First-principles data

Task: estimate the GGA-PBE result for Zr$_2$CN (#12) (+3.6% (001) biaxial strain, out-of-plane dimension fixed).
Answer: density of electronic states g(E) within roughly 0.2 eV on either side of the Fermi level 0.282 states/eV per atom, E$_{strain}$ 53.07 meV per atom and average in-plane stress (σ$_{xx}$ + σ$_{yy}$)/2 (tensile > 0) 17.31 GPa

Task: estimate the GGA-PBE result for LiScFe2O4 (P4/mmm) (at 2 GPa).
Answer: mean atomic volume 10.0 Å^3/atom

Task: estimate the GGA-PBEsol result for GeSiP$_2$ (#8) (+3% (010) biaxial strain).
Answer: longest Si–neighbour distance in the first coordination sphere 2.456 Å and ε$_{zz}$ (z normal to the (010) plane) -0.902 %

Q: What does GGA-PBEsol give for RbKAu$_2$ (#225) (remark: without LO-TO splitting)?
A: The top zone-centre optical mode is 108 1/cm.

Task: estimate the GGA-PBEsol result for TiNiGe$_2$Si$_2$ (#22).
Answer: density of electronic states g(E) within roughly 0.2 eV on either side of the Fermi level 0.611 states/eV per atom

Task: estimate the r2SCAN+rVV10 result for CuGe2TiO5 (P3m1) (remark: doubtful).
Answer: density of electronic states g(E) within roughly 0.2 eV on either side of the Fermi level 0.209 states/eV per atom

Q: What does PET-OMat-S (machine-learned potential) give for SnGeSb$_2$TeSe$_4$ (#8)?
A: The mean atomic volume is 29.5 Å^3/atom.

Q: What does PBE+D3(BJ) give for 4H-GaSe?
A: The calculated lowest direct bandgap is 0.815 eV.
Experimentally, GaSe (P63mc) has a band gap of 3.0 eV (film, 2 layers, 77 K, scanning tunnelling spectroscopy).

Task: estimate the GGA-PBEsol result for CsRbMgSe$_2$ (#115) (remark: without LO-TO splitting).
Answer: top zone-centre optical mode 245 1/cm

Task: estimate the PET-OMat-S+D3(BJ) (machine-learned potential) result for InGa$_3$Se$_3$S (#156) (at p = 2 GPa).
Answer: minimum optical phonon frequency ω$_{min}$ at the Γ point (imaginary modes negative) 28.48 1/cm

Q: What does LAK give for Pb$_3$Ge$_2$Si (#156) (at p = 1.5 GPa)?
A: The density of electronic states g(E) within roughly 0.2 eV on either side of the Fermi level is 0.115 states/eV per atom.

Task: estimate the PBE+SOC result for CuGeSb$_2$Se$_5$ (#156).
Answer: density of electronic states g(E) within roughly 0.2 eV on either side of the Fermi level 0.448 states/eV per atom

Q: What does MACE-MPA-0 (machine-learned potential) give for Ba$_2$PSbO$_6$ (#225) (remark: without LO-TO splitting)?
A: The top zone-centre optical mode is 648 1/cm.

Task: estimate the r2SCAN+D3(BJ) result for Al$_3$B$_3$N$_4$P$_2$ (#38) (remark: doubtful: it includes the strain energy of another functional's geometry).
Answer: heat of formation -0.42 eV per atom

Q: What does GGA-PBE give for InGaAlP$_3$ (#156)?
A: The electron effective mass is 0.11 m_0.

Q: What does GGA-PBE give for Li2PtH4 (I4/mmm)?
A: The hole effective mass (harmonic mean over directions) is 1.167 m_0.

Q: What does GGA-PBE give for MgCd$_2$TeO$_6$ (#225) (remark: doubtful)?
A: The density of electronic states g(E) within roughly 0.2 eV on either side of the Fermi level is 0.021 states/eV per atom.

Q: What does PBE+U give for GdMoO$_4$Cl (#12)?
A: The heat of formation is -2.73 eV per atom.

Task: estimate the GGA-PBEsol result for HfSi$_4$C$_5$ (#82) (in the unit cell of GeSi$_4$C$_5$).
Answer: avg. NN distance r$_{NN}$ 1.880 Å and mean distance d$_{avg}$ of the 4 nearest atoms from the Hf site 2.105 Å

Task: estimate the r2SCAN+rVV10 result for a nanosheet of Mo$_3$Se$_5$S (in-plane ε$_{xx}$ = ε$_{yy}$ = +0.75%) (remark: doubtful).
Answer: VBM depth below vacuum 5.79 eV

Task: estimate the DFT-LDA result for Zr$_2$InC MAX phase (+2% (0001) biaxial strain) (remark: doubtful: the average over energy may be far from the value at the Fermi level itself, and can even change the other way).
Answer: density of electronic states g(E) within roughly 0.2 eV on either side of the Fermi level 0.296 states/eV per atom

Task: estimate the GGA-PBEsol result for Bi$_4$PO$_4$I (#12) (+1% (010) biaxial strain).
Answer: calculated energy band gap 0.29 eV

Q: What does SevenNet-l3i5 (machine-learned potential) give for Na$_3$B$_2$Ta$_2$NbO$_{12}$ (#38) (remark: without LO-TO splitting)?
A: The top zone-centre optical mode is 1339 1/cm.

Q: What does r²SCAN give for Si$_5$C$_3$Ge$_2$ (#44)?
A: The longest Ge–neighbour distance in the first coordination sphere is 2.326 Å.